Computed values

crystal; symmetry; system; expt.; theory; remark; result
TiSnS4; P-3m1; neutral H interstitial, under -1.2% of biaxial strain in the (0001) plane, 24-atom cell, from the pure elements; -; PBE+D3(BJ); -; E_form 0.1 eV
Ti2Sn2MoSe10; C2; sheet, 1 layer; -; rev-vdW-DF2; -; ΔE_f -0.5 eV atom⁻¹
GeTi3O8; C2/m; neutral O vacancy (site 1 of 3), 48-atom cell; -; r²SCAN; -; "calculated largest gap near E_F 1.290 eV; calculated energy of the lowest unoccupied state relative to the highest occupied state 1.290 eV"
NaCrSSe; R3m; neutral S vacancy, 28-atom cell, from the pure elements; -; SevenNet-0 (machine-learned potential); -; E_form 2.3 eV
GaAlNP; R3m; (11-20) surface, 3.5 Å film; -; LDA; -; specific surface energy 0.6 J/m2
Ag2Ta2S3Te3; Amm2; -; -; GGA-PBE; -; ΔE_f -0.4 eV atom⁻¹
MoSiC2; P-4m2; P substituting for Mo, 1 in 8; -; WC; doubtful: it includes the strain energy of another functional's geometry; ΔE_sub -0.8 eV
Pb2SSe; P4/nmm; (100) slab, 8.6 Å film; bulk PbS0.5Se0.5 (alloy, Fm-3m): band gap = 0.33 eV (300 K); GLLB-SC; -; calculated minimum direct energy gap 2.353 eV
TaMoN; P4/nmm; (100) slab, 7.7 Å film; -; GGA-PBEsol; doubtful: it includes the strain energy of another functional's geometry; specific surface energy 3.5 J/m2
GaLuO3; R3; -; -; r²SCAN; -; calculated VBM–CBM gap 3.7 eV
1T-HfS2; P-3m1; sheet, 4 layers; -; optB88-vdW; -; ionization potential 6.5 eV
orthorhombic tridymite (SiO2); C222_1; (110) slab, 4.4 Å film; bulk SiO2 (P42/mnm): optical gap = 8.75 eV (single crystal, 290 K, optical absorption threshold); HSE06@PBE; -; calculated minimum direct energy gap 7.345 eV
Sn2GeSe6; P-31m; nanosheet, 2 layers; -; GGA-PBE; -; electron band mass 0.29 m_e
WMoTe4; Cm; nanosheet, 3 layers; -; HSE; -; calculated VBM–CBM gap 1.3 eV
Al5InSb6; P31m; -; -; LDA; -; mean atomic volume 29 Å³ per atom
BaSr2Ti3O9; P4/mmm; neutral O self-interstitial, 30-atom cell; -; GGA-PBEsol; -; "calculated largest gap near E_F 1.487 eV; calculated energy of the lowest unoccupied state relative to the highest occupied state 1.487 eV"